DFT results

formula	symmetry	system	theory	remark	result	experiment
ZrCl4 (zirconium tetrachloride)	P2/c, monoclinic	-	DFT-LDA	-	volume 24.8 Å³/atom	volume = 27.82 Å³/atom (diffraction)
MgZnO2	Pmn21	(100) surface, 6.6 Å film	PBE0@PBE	-	theoretical band gap 4.66 eV	Mg0.5Zn0.5O (alloy): band gap = 4.5 eV (film, metastable solid solution)
ZnCdO2	R-3m, rhombohedral	Cl atom occupying an O lattice site (ClO), 7.14% Cl	GGA-PBEsol	-	density of states within about 0.4 eV of the Fermi level 0.041 states/eV per atom	-
Sn2SSe	R-3m, rhombohedral	(11-20) slab, 8.3 Å film	GGA-PBE	-	surface energy 0.18 J/m2	-
MoTe2 (molybdenum ditelluride)	-	neutral missing Te atom (VTe) (site 2 of 2) in a sheet, 36-atom cell	GGA-PBE	-	work function 4.55 eV	-
PdSe2 (palladium diselenide)	Pa-3, cubic	(100) slab, 6.3 Å film	r2SCAN meta-GGA	-	ionization energy 5.29 eV	-
Cs2TeBr3Cl3	Fmm2, orthorhombic	-	PET-OMAD-S (machine-learned potential)	-	bulk modulus 11 GPa	-
NbTa2N3	Imm2, orthorhombic	-	MACE-MPA-0 (machine-learned potential)	-	shear modulus (Hill average) 102.8 GPa; Young's modulus (Hill average) 280.8 GPa; Poisson's ratio (Hill average) 0.366; longitudinal speed of sound in a polycrystal 6.340 km/s; transverse speed of sound in a polycrystal 2.913 km/s; elastic Debye temperature 434.8 K	-
Pt2Si3	P63/mmc, hexagonal	(0001) slab, 18.2 Å film	rSCAN	-	work function 4.41 eV	-
Sn6SiGeO16	Immm, orthorhombic	-	DFT-LDA	-	energy of formation -1.98 eV/atom	-
NiCoAs2	P-3m1, trigonal	-	vdW-DF-C09	doubtful: it includes the strain energy of another functional's geometry	energy of formation -0.21 eV/atom	-
half-Heusler CdLiAs	-	(110) slab, 6.7 Å film	HSE06 hybrid DFT	-	theoretical smallest direct gap 1.192 eV	-